At the HSE level, Hf₃Ca₄O₁₀ (I4/mmm) shows a length of lattice vector a of 4.062 Å, a unit-cell edge length c of 28.19 Å, a density of 6.109 g/cm^3 and an average nearest-neighbor distance of 2.144 Å.

At the GGA-PBEsol level, Ni₄PdPt₂ (C2/m) (NSP calculation) shows a length of lattice vector a of 10.91 Å, a lattice constant b of 2.660 Å, a unit-cell edge length c of 6.338 Å, a density of 14.02 g/cm^3 and an average nearest-neighbor distance of 2.499 Å.

According to r²SCAN, SnSc₄Se₃ (Cmmm) ((010)-plane biaxial strain: -0.75%) has a length of lattice vector a of 7.865 Å, a lattice constant b of 11.20 Å, a unit-cell edge length c of 3.893 Å, a density of 5.186 g/cm^3, an average nearest-neighbor distance of 2.756 Å and a shortest center-to-vertex distance in the Sc coordination polyhedron of 2.724 Å.

At the r2SCAN+D3(BJ) level, C₂₈H₁₄O₆ (P2₁/c) shows a length of lattice vector a of 7.141 Å, a lattice constant b of 7.623 Å, a unit-cell edge length c of 17.43 Å, a density of 1.594 g/cm^3, an average nearest-neighbor distance of 1.180 Å and a ∠(a, c) of the conventional cell of 101.5 degrees.

At the r2SCAN+D3(BJ) level, Zr3S3Se2Te (Cm) shows a length of lattice vector a of 19.49 Å, a lattice constant b of 3.761 Å, a unit-cell edge length c of 6.247 Å, a density of 4.759 g/cm^3, an average nearest-neighbor distance of 2.614 Å and a ∠(a, c) of the conventional cell of 92.59 degrees.

At the r²SCAN level, A15 AlNb₃ shows a length of lattice vector a of 5.184 Å, a density of 7.286 g/cm^3, an average nearest-neighbor distance of 2.669 Å, a shortest center-to-vertex distance in the Al coordination polyhedron of 2.898 Å and a longest Al–X distance (X = first-shell neighbor) of 2.898 Å. Experimentally, it has a = 5.186 Å (Cr3Si type, annealed) and a density of 7.29 g/cm³.

At the GGA-PBEsol level, Ge₃AsO₄F₃ (P1) shows a length of lattice vector a of 4.663 Å, a lattice constant b of 6.876 Å, a unit-cell edge length c of 7.044 Å, a density of 3.574 g/cm^3 and an average nearest-neighbor distance of 1.814 Å.

According to HSE, orthorhombic inverse perovskite Ca₃SiO (Pnma) (uniaxial [100] strain of -1.5%) has a length of lattice vector a of 6.555 Å, a lattice constant b of 9.440 Å, a unit-cell edge length c of 6.694 Å, a density of 2.635 g/cm^3, an average nearest-neighbor distance of 2.504 Å and a shortest center-to-vertex distance in the Si coordination polyhedron of 3.098 Å. In the lab, Ca3SiO (Pnma) shows a = 6.666, b = 9.426, c = 6.676 Å (diffraction, on the paper's own axes).

According to r²SCAN, CdBa₂N₂ (I4/mmm) has a length of lattice vector a of 4.181 Å, a unit-cell edge length c of 13.79 Å, a density of 5.718 g/cm^3 and an average nearest-neighbor distance of 2.278 Å.

At the r²SCAN level, Sc4PSeS2 (P2/m) shows a length of lattice vector a of 6.477 Å, a lattice constant b of 3.742 Å, a unit-cell edge length c of 6.553 Å, a density of 3.921 g/cm^3, an average nearest-neighbor distance of 2.616 Å and a ∠(a, c) of the conventional cell of 109.3 degrees.

According to r²SCAN, SnGaYSi (P4/mmm) ((110)-plane biaxial strain: +2%) has a length of lattice vector a of 4.332 Å, a unit-cell edge length c of 9.280 Å, a density of 5.826 g/cm^3, an average nearest-neighbor distance of 2.897 Å, a shortest center-to-vertex distance in the Sn coordination polyhedron of 3.016 Å and a longest Sn–X distance (X = first-shell neighbor) of 3.598 Å.

At the r²SCAN level, In₃NAs₂ (P3m1) (at 1 GPa) shows a length of lattice vector a of 4.032 Å, a unit-cell edge length c of 20.08 Å, a density of 5.972 g/cm^3, an average nearest-neighbor distance of 2.397 Å, a shortest center-to-vertex distance in the In coordination polyhedron of 2.157 Å and a longest In–X distance (X = first-shell neighbor) of 2.635 Å.